DFT results

CeB6 (Pm-3m) by DFT-r2SCAN -> volume 10.0 Å³ per atom [measured: volume = 10.16 Å³/atom (338 K, diffraction)]
WRe2Ni2 (Cmcm) by r²SCAN+rVV10 -> net magnetic moment μ 0.00 μ_B/atom
EuBiO4 (Fddd) by r²SCAN+rVV10 -> crystal density 8.99 g/cc, decomposition energy ΔEd (compound minus competing phases) 87 meV per atom, cohesive energy of the solid 4.63 eV atom⁻¹, N(EF) 0.02 per eV per atom
LaAuSi (Pmmm) by DFT-r2SCAN -> crystal density 8.63 g/cc, cohesive energy of the solid 4.92 eV atom⁻¹, N(EF) 0.396 per eV per atom